Simulation summary

Formula  Symmetry  Method  Atomic volume [Å3/atom]  measured
Nb4TaNi4Sb3O24  P-1, #2  r²SCAN+U  11  -
Hf4Ru3CuSb4  P-43m  r²SCAN  20  -
Sc4Nd3CaTe8  P6_3mc, #186  r²SCAN  29  -
NiGeS  Pmn2_1, #31  r²SCAN+rVV10  15  -
Ti3P2Se  P63/mmc  r²SCAN  16  -
Sn3As2  R-3m, #166  vdW-DF3-opt2  26  -
TiZrLa2O4N2  P2_1, #4  r²SCAN  13  -
Mg6TiO8  Fm-3m  r²SCAN  10  -
GaHf2TaO8  I-42m  PBEsol  10  -
VThO4Cl  C2/m, #12  r²SCAN+rVV10  17  -
Ba7SrCaSi12O15C6N20  P1, #1  PBE0  15  -
Na2GeS3  P2_1/c, #14  r²SCAN  23  -
PbMg2As2  P6_3/mmc, #194  r²SCAN+rVV10  24  -
SiB6As  P-1, #2  r²SCAN+rVV10  11  -
Sn2As5  C2/m, #12  r²SCAN  31  -
AlHg4Tl2Cl9  P1, #1  HSEsol  31  -
MoTiLaSrO6  Pc, #7  r²SCAN+U  13  -
Ga2Ge2TeSe  R3m, #160  r²SCAN+D4  26  -
N-niobia  -  HSE06  14  Nb2O5 (C2/c): volume 11.91 Å³/atom (diffraction)
ZnCsBrCl2  Pnma, #62  r²SCAN+rVV10  31  -
Sc3Al5O12  R3  HSE06  9  -
CoAl2  Fm-3m  r²SCAN  15  -
Mn2HF3  P2/m, #10  r²SCAN+U  12  -
gallium mononitride  P6_3cm, #185  r²SCAN  16  GaN (P63mc): volume 11.52 Å³/atom (diffraction)
Ta2Si  I4/mcm  PBEsol  16  -
NiS  P213  PBEsol  14  NiS (R3m): volume 14.02 Å³/atom (diffraction)
Cu4Te3  R-3m  rev-vdW-DF2  22  -
CuCaLiSiS4  I-4, #82  r²SCAN  19  -
ThPo2Te3  Cmcm, #63  r²SCAN+D4  40  -
Cu3Ag3Sn4Ge6P12  R3m  HSE06  20  -
La3CI6  P-1, #2  r²SCANh  41  -
Au5Ca  F-43m, #216  r²SCAN  20  -